Simulation summary

Q: What does an optimally tuned hybrid (PBE-based) give for cubic Hf1 Se8 Sr6 in No. 225?
A: The tuned short-range Hartree–Fock exchange fraction is 39.4 % and the quadratic spread of the Wannier function used to tune the functional is 2.50 Å².

Q: What does DD-r2SCANH with spin-orbit coupling give for Na2MgSnTe4 in C2?
A: The difference between the lowest direct and fundamental band gaps (E_dir − E_g) in DD-r2SCANH is 0.23 eV.

Task: estimate the hybrid DFT (HSE06) result for trigonal Cl6 Fe2 Tl1 in No. 162.
Answer: calculated lowest direct bandgap 1.43 eV

Q: What does DFT (r2SCAN) give for the (010) surface plane of orthorhombic strontium pyroniobate (Sr2Nb2O7) in No. 63?
A: The ionisation energy is 6.71 eV.

Q: What does DFT (r2SCAN) give for orthorhombic K2 Ni1 P2 in No. 63?
A: The calculated band gap E_g is 0.72 eV.

Task: estimate the DFT (r2SCAN) result for Fe3Co2 in R-3m.
Answer: net magnetic moment μ 2.43 μ_B/atom

Q: What does DFT (r2SCAN) give for Cu2CdSn3S8 in R-3m?
A: The a-axis lattice thermal conductivity at 300 K (r2SCAN, phonon BTE) is 5.04 W/mK, the κ_ph(300 K) parallel to b from the Peierls–Boltzmann equation at the r²SCAN level is 5.04 W/mK, the c-axis κ_lat at 300 K from first-principles Boltzmann transport (r²SCAN) is 1.51 W/mK, the phonon mean free path at 50% cumulative lattice thermal conductivity at 300 K (BTE, r2SCAN) is 81.9 nm, the lattice contribution to the thermal conductivity at 300 K (directional average, single isotope per element, r2SCAN + BTE) is 3.91 W/mK and the Γ_4ph/Γ_total of heat-carrying phonons at 300 K (r2SCAN, BTE) is 8.5 %.

Q: What does r2SCAN+U, with HSE06's ε∞ give for triclinic Cr1 Li1 Mo2 O8 in No. 2?
A: The highest zone-centre phonon wavenumber with the longitudinal-optical (LO) correction is 1019 1/cm and the maximum principal refractive index n_max is 1.98.

Q: What does DFT (r2SCAN) give for CaIrIn4 in Pmma?
A: The theoretical density is 8.26 g cm⁻³, the decomposition energy (negative if stable) is -17 meV/atom, the cohesive energy (E_coh) is 3.59 eV atom⁻¹ and the DOS(E_F) is 0.21 per eV per atom.

Q: What does DFT (r2SCAN) give for orthorhombic Ba2 Ga1 Te5 Y1 in No. 36?
A: The ε_elec from r2SCAN is 7.32.

Task: estimate the r2SCAN+D4 result for RhSb2 in P-1.
Answer: volume 23.0 Å³/atom
When RhSb2 (P21/c) is measured, the volume is 21.58 Å³/atom (diffraction).

Task: estimate the DFT (r2SCAN) result for trigonal Al1 Fe2 in No. 164.
Answer: net magnetic moment μ 1.60 μ_B/atom